First-principles data

NbTiMo2Si8 in #6 by r²SCAN+rVV10 (remark: doubtful: it includes the strain energy of another functional's geometry) → heat of formation -0.3 eV atom⁻¹
ordered NiSe0.25Te0.75 in #187 by AM05 → computed band-gap energy 0.0 eV
Sc3AlO6 in R-3 by LAK → electron effective mass m* 2.60 m_e
CoNi3Ge2Si2 in #6, [010] axis strained by +3%, remaining dimensions unchanged by DFT-PBE → density of states within about 0.2 eV of the Fermi energy 0.320 states/eV per atom
W2Co2CuAl3 in #47, ε_biax = +0.75% in the (100) plane by vdW-DF-cx → density of states within about 0.2 eV of the Fermi energy 0.797 states/eV per atom
TiF3 in Pm-3m by DFT-PBEsol → density ρ 2.925 g/cm^3, mean nearest-neighbour distance 1.952 Å, lattice parameter a 3.905 Å, ⟨dNN⟩ (Ti site, 6-fold coordination) 1.952 Å; vs measured: TiF3 (R-3c): density 2.98 g/cm³
ordered Ge1.5Si1.5N4 in #5, +1.2% uniaxial deformation along [001] by GLLB-SC (remark: doubtful) → hole effective mass mh* harmonically averaged over directions 1.338 m_e
TaNbO5 in #11, +1.5% [001]/[010] shear strain by DFT-PBEsol → electron effective mass m* 0.57 m_e
Ta2Ir in #140 by DFT-PBE (remark: without LO-TO splitting) → top zone-centre optical mode 254 1/cm
BAl2NP2 in #156 by PBE0 (remark: doubtful: the step to a band edge, which was taken from another method's bands, may not hold here) → computed minimum vertical band gap 1.557 eV
PbVCSn in #156 by PET-OMat-S (machine-learned potential) → cell volume per atom 21 Å^3/atom
2H-tungsten(IV) telluride, ε_biax = +2.4% in the (0001) plane by rev-vdW-DF2 → cell volume per atom 26 Å^3/atom
ordered Mo0.5W0.5S2, free-standing 2D crystal, biaxially strained in plane by +1.5% by DFT-HSE06 → VBM depth below vacuum 6.2 eV
NbSbBr in #156 by PBE+D3(BJ) → density ρ 7.080 g/cm^3, mean nearest-neighbour distance 2.742 Å, lattice parameter a 3.243 Å, c-axis length 7.584 Å, ⟨dNN⟩ (Sb site, 3-fold coordination) 2.966 Å
FeTeO4 in Cmmm by DFT-HSE06 (remark: not the ground state) → computed band-gap energy 0.0 eV
ZrGeO4 (zirconium orthogermanate) in #119 by rigid-ion Morse (force field) (remark: doubtful: it relaxed to a cell whose proportions differ from the given one's by over 8%) → cell volume per atom 12 Å^3/atom; vs measured: ZrGeO4 (I41/a): volume 10.41 Å³/atom (diffraction)
InN in P63/mmc by DFT-r2SCAN → K0 172 GPa; vs measured: InN (wurtzite, P63mc): bulk modulus 140 GPa (300 K, adiabatic, derived from measured elastic constants)
GeSb2Te4, sheet by DFT (LDA) (remark: doubtful) → electron affinity χ 4.8 eV
Nb2WCrN4 in #38, ε_biax = +1% in the (001) plane by DFT-PBEsol → density of states within about 0.2 eV of the Fermi energy 0.390 states/eV per atom, spin polarization around the Fermi energy 57.47 %, largest single-site spin moment (m_max) 1.494 Bohr magnetons, E_strained − E_unstrained 4.418 meV atom⁻¹, average in-plane stress (tensile positive) 7.198 GPa
Fe2PdNi in #123, ε_biax = -1.5% in the (001) plane by DFT-PBEsol → cell volume per atom 12 Å^3/atom
W2Mo2SeTe7 in #156, ε_biax = -3% in the (0001) plane by rev-vdW-DF2 → electron effective mass m* 0.46 m_e
Ag2Ta2P3Cl3 in #38 by WC → density of states within about 0.2 eV of the Fermi energy 0.524 states/eV per atom
ordered AlP0.75As0.25 in #38 by PBEsol+D3(BJ) → cell volume per atom 21 Å^3/atom
ordered Sn0.25Si0.75 in #115 by DFT-PBE → Hill shear modulus 46.97 GPa, VRH Young's modulus 115.2 GPa, elastic tensor component C11 139.6 GPa, elastic tensor component C12 23.95 GPa, elastic tensor component C13 46.34 GPa